Simulation summary

magnesium peroxide (MgO2) (Pa-3) by MS-PBEl → theoretical band gap 4.47 eV; vs lab value: MgO2 (Pa-3): optical gap = 4.41 eV (nanostructure, UV-Vis absorption)
Ba5Mg (P4/mmm) by r2SCAN meta-GGA → energy of formation 0.00 eV/atom
Mg5GaSn (P4/mmm) by DFT-LDA → density of states within about 0.2 eV of the Fermi level 0.308 states/eV per atom
RbHgBiF6 (P312) by DFT (PBEsol) → shear modulus (Hill average) 7.83 GPa, Young's modulus (Hill average) 20.95 GPa, elastic constant C11 47.29 GPa, elastic constant C12 31.86 GPa, elastic constant C13 15.69 GPa
HfCu2 (P6/mmm), +0.75% biaxial strain in the (0001) plane by r²SCAN+SOC → density of states within about 0.2 eV of the Fermi level 0.458 states/eV per atom, mean Fermi velocity 4.629 10⁵ m/s, mean in-plane stress, positive in tension 2.046 GPa
Cd5HgS5Se (P3m1) by DFT (PBEsol) → volume 25.4 Å³/atom
Cd2Zn3S3Se2 (Imm2), +2% biaxial strain in the (010) plane by r2SCAN meta-GGA → static permittivity 9.7
MgZnGeS4 (I-4), on the lattice of CdZnGeS4 by mBEEF → theoretical band gap 2.94 eV
double perovskite NaLa2TaO6, -2.4% biaxial strain in the (010) plane by DFT (PBEsol) → energy relative to the unstrained cell 8.521 meV/atom, mean in-plane stress, positive in tension -4.313 GPa
Mg4SnGeO8 (F-43m) by r2SCAN meta-GGA → energy of formation -2.51 eV/atom
K2Ba2GaBO6 (Cm) by SevenNet-0 (machine-learned potential) → highest zone-centre vibration of the computed cell 1149 cm⁻¹
Ca2Pd2Zn (Immm) by optB88-vdW → density of states within about 0.2 eV of the Fermi level 0.396 states/eV per atom
TiMo3Si2C6 (P3m1), +1.5% uniaxial strain along [0001] by MACE-MPA-0 (machine-learned potential) → energy relative to the unstrained cell 1.147 meV/atom, uniaxial stress, positive in tension 2.025 GPa
BeGaAlSe4 (I-4), -1.6% biaxial strain in the (001) plane by HSE06 hybrid DFT (remark: without LO-TO splitting) → top optical phonon 491 cm-1
VMo3 (Fm-3m) by HSE06 hybrid DFT → elastic constant C44 84.74 GPa, Poisson's ratio (Hill average) 0.319, longitudinal speed of sound in a polycrystal 6.656 km/s, transverse speed of sound in a polycrystal 3.435 km/s, elastic Debye temperature 466.8 K
Sc2SSe2 (Immm) by MS2 (remark: doubtful: it includes the strain energy of another functional's geometry) → energy of formation -1.89 eV/atom